First-principles data

| Compound | Symmetry | Functional | Remark | Result | experimental value |
|---|---|---|---|---|---|
| rhombohedral Tb₆BeI₁₂ (terbium beryllium iodide) | R3̄, No. 148 | HSE06 | - | HSE06 frequency of the most intense IR mode 450 1/cm; IR intensity of the strongest mode (HSE06) 3576 km/mol per formula unit; summed intensity of all IR-active modes per unit volume with the HSE06 hybrid functional 8.73 km/mol per Å³; relative contribution of the most intense peak to the total infrared intensity at the HSE06 level 54 %; maximum phonon frequency ω_max at Γ (HSE06, no NAC) 465 1/cm | - |
| trigonal BaLa₂GeTe₂ | P3̄m1, No. 164 | HSE06 | with a line 93% as strong at 98 cm⁻¹ | HSE06 frequency of the most intense IR mode 116 1/cm | - |
| orthorhombic Mo₃SeS₅ | Pna2₁, No. 33 | HSE06+D3 | - | HSE06 frequency of the most intense IR mode 406 1/cm; IR intensity of the strongest mode (HSE06) 69 km/mol per formula unit; summed intensity of all IR-active modes per unit volume with the HSE06 hybrid functional 1.60 km/mol per Å³; relative contribution of the most intense peak to the total infrared intensity at the HSE06 level 28 %; maximum phonon frequency ω_max at Γ (HSE06, no NAC) 494 1/cm | - |
| orthorhombic OsS₂ (osmium sulfide) | Pnnm, No. 58 | HSE06 | with a line 82% as strong at 380 cm⁻¹ | HSE06 frequency of the most intense IR mode 334 1/cm | - |
| Y6BeI12 | P-1 | HSE06+D3 | relaxed again to a volume 10% smaller than its try's, with a line 94% as strong at 469 cm⁻¹ | HSE06 frequency of the most intense IR mode 497 1/cm | - |
| rhombohedral Li₂MgF₄ (lithium magnesium fluoride) | R3̄m, No. 166 | HSE06 | with a line 82% as strong at 206 cm⁻¹ | HSE06 frequency of the most intense IR mode 511 1/cm | - |
| rhombohedral Sr₂AgInAsPH₂ | R3m, No. 160 | HSE06 | with a line 80% as strong at 759 cm⁻¹ | HSE06 frequency of the most intense IR mode 549 1/cm | - |
| rhombohedral ZrSnO₃ (zirconium tin oxide) | R3̄, No. 148 | HSE06+D3 | with a line 81% as strong at 260 cm⁻¹ | HSE06 frequency of the most intense IR mode 410 1/cm | - |
| BaCu2O2 | I41/amd | HSE06 | with a line 93% as strong at 557 cm⁻¹ | HSE06 frequency of the most intense IR mode 607 1/cm | - |
| orthorhombic Zn₃NiO₄ (zinc nickel oxide) | Cmc2₁, No. 36 | HSE06 | with a line 99% as strong at 369 cm⁻¹ | HSE06 frequency of the most intense IR mode 412 1/cm | - |
| MnMoO4 | I41/a | HSE06 | - | HSE06 frequency of the most intense IR mode 770 1/cm; IR intensity of the strongest mode (HSE06) 2733 km/mol per formula unit; summed intensity of all IR-active modes per unit volume with the HSE06 hybrid functional 78.80 km/mol per Å³; relative contribution of the most intense peak to the total infrared intensity at the HSE06 level 50 %; maximum phonon frequency ω_max at Γ (HSE06, no NAC) 899 1/cm | MnMoO4 (C2/m): highest zone-centre phonon = 944 cm⁻¹ (powder, Raman spectroscopy) |
| tetragonal Be₃I₄Br₂ | I4̄2d, No. 122 | HSE06+D3 | with a line 97% as strong at 387 cm⁻¹ | HSE06 frequency of the most intense IR mode 428 1/cm | - |